{"compound": "PtS2", "space_group": "P-3m1", "method": "PBE+D3(BJ)", "volume [Å³/atom]": 17, "measured": "volume = 18.26 Å³/atom (diffraction)"}
{"compound": "PtPdCo4", "space_group": "R-3m", "method": "PET-OMat-S (machine-learned potential)", "volume [Å³/atom]": 14}
{"compound": "HfVTi2O8", "space_group": "Pmm2", "method": "DFT-PBEsol", "volume [Å³/atom]": 10}
{"compound": "Na6Sn2S7", "space_group": "C2/c", "system": "-2.25% biaxial strain in the (100) plane", "method": "DFT-PBE", "volume [Å³/atom]": 25, "measured": "unstrained Na6Sn2S7 (C2/c): volume = 24.72 Å³/atom (diffraction)"}
{"compound": "Mg2TiGeO6", "space_group": "R3", "method": "DFT-PBE", "volume [Å³/atom]": 10}
{"compound": "Ga4AsSb3", "space_group": "Amm2", "method": "PBE+D3(BJ)", "volume [Å³/atom]": 28}
{"compound": "Ge2SbGaS5", "space_group": "P3m1", "method": "vdW-DF-C09", "volume [Å³/atom]": 21}
{"compound": "SnMoSe4", "space_group": "P-6m2", "method": "PBE+D3(BJ)", "volume [Å³/atom]": 22}
{"compound": "Fe3Co3PtNi5", "space_group": "Pm", "method": "DFT-PBEsol", "volume [Å³/atom]": 11}
{"compound": "cubic perovskite CsCaF3", "space_group": "Pm-3m", "method": "PET-OMat-S (machine-learned potential)", "volume [Å³/atom]": 19}
{"compound": "CaCdSn2", "space_group": "Amm2", "method": "DFT-PBEsol", "volume [Å³/atom]": 27}
{"compound": "Sc2Pd2Pb", "space_group": "P4/mbm", "method": "WC", "volume [Å³/atom]": 19}